Q: What does MACE-MPA-0 (machine-learned potential) give for the (110) face of IrPd (P4/mmm, #123) (thickness t = 5.8 Å)?
A: The surface formation energy is 2.09 J/m^2.

Q: What does PBEsol give for Fe6CoPtPd2Ni2 (Cm, #8)?
A: The density of states within about 0.4 eV of the Fermi energy is 0.839 states/eV per atom, the spin polarization near the Fermi level is -40.27 %, the max. atomic spin moment ms is 2.802 μ_B and the formation energy referenced to the Amm2 phases of Fe3PtPdNi and Fe3CoPdNi is 5.478 meV/atom.

Task: estimate the r2SCAN result for the (010) face of monoclinic HfO2 (P21/c, #14) (thickness t = 10.4 Å).
Answer: ionization potential 3.77 eV

Q: What does r2SCAN give for the (11-20) surface of TiAl (P-6m2) (4.3 Å film)?
A: The calculated band-gap energy is 0.00 eV.
When bulk TiAl (P4/mmm) is measured, the band gap is 0 eV (metallic, no gap).